With rev-vdW-DF2, we obtain for SiCl3 (R-3) (-0.8% biaxial strain in the (0001) plane) (remark: doubtful) an orientationally averaged effective hole mass (harmonic average) of 2.407 m0. With HISS, we obtain for Ni4VHf (Pmmn) a density of states within about 0.4 eV of the Fermi energy of 0.311 states/eV per atom. Calculations on Ti2RuO6 (P312) with TPSS yield a magnetic moment per atom of 0.2 μ_B/atom. Calculations on ZnCu2Rh2 (R-3m) with HSE06 hybrid DFT yield a density of states within about 0.2 eV of the Fermi energy of 0.473 states/eV per atom. With r²SCAN+D3(BJ), we obtain for AuPSe2 (Pm) a ΔE_f of 0.0 eV per atom. With r²SCAN+SOC, we obtain for AlPt6Zr (P4/mmm) an average volume per atom of 15 Å^3/atom. Calculations on Pd2AgAuZn (Cmcm) with r2SCAN meta-GGA yield a density of states within about 0.2 eV of the Fermi energy of 0.268 states/eV per atom. With HSE06 hybrid DFT, we obtain for Ni5Nb2Ta2 (Immm) (on the lattice of Ta2Nb2Ir5) a computed band gap of 0.0 eV. Calculations on Sn2Rh (I4/mcm) (+2% biaxial strain in the (001) plane) with r2SCAN meta-GGA yield an ε_zz (z normal to the (001) plane) of -1.543 %. With rigid-ion Morse (force field), we obtain for andalusite (Al2SiO5) an average volume per atom of 11 Å^3/atom. In the lab, Al2SiO5 (Pnnm) shows a volume of 10.70 Å³/atom (298 K, diffraction). With r2SCAN meta-GGA, we obtain for pentacopper silicide (P-62m) a density of states within about 0.2 eV of the Fermi energy of 0.300 states/eV per atom. Calculations on Ga4CoSc5 (P4/mmm) (-2% biaxial strain in the (001) plane) with DFT (PBEsol) yield an ε_zz (z normal to the (001) plane) of 3.275 %. With DFT (PBEsol), we obtain for polonium (P3_221) (remark: without LO-TO splitting) a highest Γ-point phonon frequency of 87 cm-1. With WC, we obtain for In4SiO8 (C2/m) (at 8 GPa) an average volume per atom of 12 Å^3/atom. Calculations on WAs (Pnma) with DFT-LDA yield a density of states within about 0.2 eV of the Fermi energy of 0.451 states/eV per atom. With DFT (PBEsol), we obtain for Cu4Ti3Co (P4mm) (+3.6% shear strain between [110] and [001]) a density of states within about 0.2 eV of the Fermi energy of 1.031 states/eV per atom, a strain energy per atom of 3.735 meV/atom and a shear stress σ_s of 2.606 GPa. Calculations on Ca3Se2S (Pm) with DFT (PBEsol) yield an orientationally averaged effective hole mass (harmonic average) of 0.506 m0. With DFT-LDA, we obtain for Cs2MoF5 (P4/mmm) a magnetic moment per atom of 0.0 μ_B/atom. With HSE06 hybrid DFT, we obtain for NiAgF4 (Cmmm) (remark: doubtful: the cells may be in different spin or electronic states, so their differences needn't come from the stated change) a computed band gap of 1.7 eV. With BEEF-vdW, we obtain for AlHgZr2 (Cmmm) a ΔE_f of -0.2 eV per atom. Calculations on Pt4TiZr2Si4 (Immm) (-1.2% uniaxial strain along [010]) with PBEsol+DMFT yield a maximum long-time d-shell magnetic moment in the paramagnetic phase of 0.218 Bohr magnetons, a largest instantaneous d-electron local moment of 1.626 Bohr magnetons and a quasiparticle mass renormalization of 1.099. With r²SCAN+D3(BJ), we obtain for C34H22S4 (C2/m) an average volume per atom of 11 Å^3/atom. Experiment gives C34H22S4 (C2/m) a volume of 11.16 Å³/atom (150 K, diffraction). With AM05, we obtain for ordered Mn8Si0.5Ge0.5 (C2/m) an average volume per atom of 11 Å^3/atom. Calculations on CaGe4O9 (C2) (+0.5% biaxial strain in the (010) plane) with GW (G₀W₀@r²SCAN) yield a computed band gap of 5.7 eV. With r2SCAN meta-GGA, we obtain for CuNi2Zr2 (C2/c) a density of states within about 0.2 eV of the Fermi energy of 0.787 states/eV per atom. With PET-OMAD-S (machine-learned potential), we obtain for Ag2Au5Mg (I4/mmm) a ΔE_f of -0.2 eV per atom. With HSE06 hybrid DFT, we obtain for LaCaNaBr6 (P3) (on the lattice of NaSrLaBr6) a computed lowest direct bandgap of 5.170 eV. With r2SCAN meta-GGA, we obtain for Bi2S3 (R-3c) an elastic constant C33 of 65.97 GPa, an elastic constant C44 of 19.48 GPa, a Hill-averaged Poisson ratio of 0.412, a longitudinal sound velocity v_l (polycrystalline) of 3.201 km/s, a transverse sound velocity v_t of the polycrystalline aggregate of 1.241 km/s and a Debye characteristic temperature from elastic data of 138.2 K. When Bi2S3 (Pnma) is measured, the longitudinal speed of sound is 2.864 km/s and the transverse speed of sound is 1.6 km/s. With r2SCAN meta-GGA, we obtain for AlCuMg2S4 (I-42m) (on the lattice of Mg2CuAlSe4) a ⟨d_NN⟩ of 2.419 angstrom and a mean S-site bond distance (CN = 4) of 2.496 angstrom. Calculations on SrP2PtO6 (R-3) (on the lattice of SrB2PtO6) with r2SCAN meta-GGA yield a median energy of optical transitions of 6.779 eV. With r2SCAN meta-GGA, we obtain for α-Sn2P2O7 (P21/c) a mean Sn-site bond distance (CN = 4) of 2.309 angstrom. Calculations on CeSF (P4/nmm) (+0.75% biaxial strain in the (001) plane) with DFT (PBEsol) yield a computed band gap of 0.0 eV. As measured, unstrained CeSF (tetragonal, PbFCl type, P4/nmm) has an optical gap of 2.3 eV (diffuse reflectance).